First-principles data

| crystal | symmetry | system | method | remark | result | measured |
|---|---|---|---|---|---|---|
| monoclinic BaO₄Sb₂ | C2/m | - | r2SCAN+D3(BJ) | - | formation energy -2.06 eV/atom | - |
| monoclinic Al₃As₇Ga₅Sb | Pm | Be on the Al site (BeAl) (site 1 of 3), site fraction 1/6 | r2SCAN+SOC | doubtful: it includes the strain energy of another functional's geometry | substitution energy E_sub 1.10 eV | - |
| tetragonal FeNb₄P | P4/mcc | Ta on the Nb site (TaNb), site fraction 1/16 | r2SCAN+SOC | - | density of states within about 0.4 eV of the Fermi energy 0.871 states/eV per atom | - |
| monoclinic Ba₂O₃Zn | C2/c | Bi on the Zn site (BiZn), site fraction 1/4 | PBE0-1/3 | - | calculated energy gap between occupied and unoccupied states 2.479 eV; total spin magnetic moment of the cell 1 μB; largest local spin magnetic moment μ_spin 0.113 μB | - |
| tetragonal WO₃ (tungsten trioxide) | P4/nmm | - | r2SCAN meta-GGA | - | unit cell dimension a 5.327 angstrom; cell length c 3.951 angstrom | a = 5.303, c = 3.935 Å (diffraction) |
| monoclinic Ag₆CaIn₆ | C2/m | neutral C at an interstitial site (Cᵢ), supercell of 26 atoms | r2SCAN meta-GGA | - | maximum host-atom displacement 0.381 angstrom | - |
| (112̄0)-oriented rhombohedral LuNaSe₂ surface | R3̄m | film 4.0 angstroms in thickness | r2SCAN meta-GGA | - | EA 2.76 eV | - |
| tetragonal IrRh | P4/mmm | - | OFR2 | - | density of states within about 0.4 eV of the Fermi energy 1.183 states/eV per atom | - |
| orthorhombic SiSnZr₃ | Cmmm | - | MACE-MPA-0 (machine-learned potential) | - | formation energy -0.67 eV/atom | - |
| monoclinic O₆Sr₂TeZn | C2/m | N on the O site (NO) (5-fold site), site fraction 1/24 | HSE06 hybrid DFT | - | calculated largest energy gap near the Fermi level 2.256 eV; calculated energy gap between occupied and unoccupied states 2.256 eV; total spin magnetic moment of the cell 1 μB; largest local spin magnetic moment μ_spin 0.698 μB | undoped O6Sr2TeZn (C2/m): band gap 4.14 eV (powder, 298 K, diffuse reflectance) |
| (1 0 0)-oriented tetragonal FeNb₂ surface | I4/mmm | film 4.7 angstroms in thickness | r2SCAN meta-GGA | - | vacuum work function 3.90 eV | - |
| trigonal Cd₃Hg₃SeTe₅ | P3m1 | neutral vacancy on the Cd sublattice (VCd) (site 2 of 3), supercell size: 36 atoms, reference: pure elements | DFT (PBEsol) | - | energy of formation 2.37 eV | - |
| monoclinic SiSe₂ (silicon diselenide) | P2₁/c | Pb on the Si site (PbSi) (site 2 of 2), site fraction 1/8 | r2SCAN+rVV10+SOC | - | substitution energy E_sub 1.45 eV | - |
| (112̄0)-oriented rhombohedral NiRuSi₂Ta₂ surface | R3m | film 10.2 angstroms in thickness | HISS | doubtful: it includes the strain energy of another functional's geometry | surface energy σ 2.82 J/m2 | - |
| monoclinic SnTe₄Y₄ | C2/m | Cd on the Y site (CdY) (next to 1 Sn and 5 Te), dopant: Cd, 12.5% | r2SCAN meta-GGA | - | unit cell dimension a 14.75 angstrom; length of lattice vector b 4.334 angstrom; cell length c 10.87 angstrom; average distance from the dopant site to its 6 nearest neighbors 3.230 angstrom; volume change per atom 0.045 % | - |
| monoclinic Se₈TaZr₃ | C2/m | - | TM | doubtful: it includes the strain energy of another functional's geometry | formation energy -1.24 eV/atom | - |
| trigonal CoSn₈ | P31m | neutral vacancy on the Sn sublattice (VSn) (next to 1 Co and 8 Sn), supercell of 27 atoms | vdW-DF | - | density of states within about 0.4 eV of the Fermi energy 0.572 states/eV per atom | - |
| Ti3Rh | Cmcm | (001) surface, 17.5 Å film | HSE06 hybrid DFT | doubtful: it includes the strain energy of another functional's geometry | surface energy σ 2.29 J/m2 | - |
| (1 0 0)-oriented tetragonal Ge₂Y₃ surface | P4/mbm | film 7.5 angstroms in thickness | r2SCAN meta-GGA | - | density of states within about 0.2 eV of the Fermi energy 1.251 states/eV per atom | - |
| LiSnBr3 | P21/m | - | HSE06 hybrid DFT | - | calculated electronic band gap 3.33 eV | - |
| SiS₂ (silicon disulfide) | - | (010)-oriented slab, about 12 Å thick, with selenium in place of the outermost sulfur | DFT-LDA | - | calculated electronic band gap 2.26 eV | - |
| stannite CZTS | - | Ru on the Cu site (RuCu), site fraction 1/8 | CAM-B3LYP | - | calculated largest energy gap near the Fermi level 3.538 eV; calculated energy gap between occupied and unoccupied states 3.538 eV; total spin magnetic moment of the cell 3 μB; largest local spin magnetic moment μ_spin 2.164 μB | - |
| (1 1 0)-oriented tetragonal AgAl₂V surface | P4/mmm | film 3.9 angstroms in thickness | vdW-DF-C09 | doubtful: it includes the strain energy of another functional's geometry | surface energy σ 1.78 J/m2 | - |
| triclinic O₁₂V₅ | P1 | neutral vacancy on the vanadium sublattice (v_V) (site 4 of 5), supercell of 34 atoms | HSE06 hybrid DFT | doubtful: the cell, or its vacuum, may be too small for this result | calculated largest energy gap near the Fermi level 2.689 eV; calculated energy gap between occupied and unoccupied states 2.689 eV; total spin magnetic moment of the cell 3 μB; largest local spin magnetic moment μ_spin 1.887 μB | - |
| BaAg2Zn2 | I4/mmm | - | r2SCAN+SOC | - | density of states within about 0.2 eV of the Fermi energy 0.439 states/eV per atom | - |
| LaZn3Si | I4mm | - | DFT (PBEsol) | - | frequency of the lowest Γ-point optical mode (negative values denote imaginary frequencies) 92.28 cm-1 | - |
| Nb₃Ru₅Ti₂ | - | (100)-oriented slab, ~13 Å thick ({211} of the parent cubic lattice), outermost Ru replaced by Co | DFT (PBEsol) | - | calculated electronic band gap 0.00 eV | - |
| orthorhombic Co₂Fe₁₁NiPt₂ | Pmm2 | W on the Fe site (WFe) (site 5 of 7), site fraction 1/22 | mBEEF | - | density of states within about 0.4 eV of the Fermi energy 0.677 states/eV per atom; spin polarization near E_F -50.89 %; total spin magnetic moment of the cell 70.99 μB; largest local spin magnetic moment μ_spin 3.084 μB | - |
| Li2CaAg2P2 | R-3m | (10-11) surface, 3.6 Å film | HSE06 hybrid DFT | - | valence band maximum below the vacuum level 3.20 eV | - |
| (1 0 0)-oriented tetragonal GeLi₂RaSe₄ surface | I4̄2m | film 10.5 angstroms in thickness | N12-SX | - | valence band maximum below the vacuum level 6.19 eV | - |
| rhombohedral AgCa₂O₆Ru | R3 | - | DFT (PBEsol) | - | largest local spin magnetic moment μ_spin 0.703 μB | - |
| trigonal CGa₆Zr₁₀ | P3̄1m | Ti on the Zr site (TiZr) (site 3 of 3), dopant: Ti, 5% | r2SCAN meta-GGA | - | density of states within about 0.4 eV of the Fermi energy 0.751 states/eV per atom | - |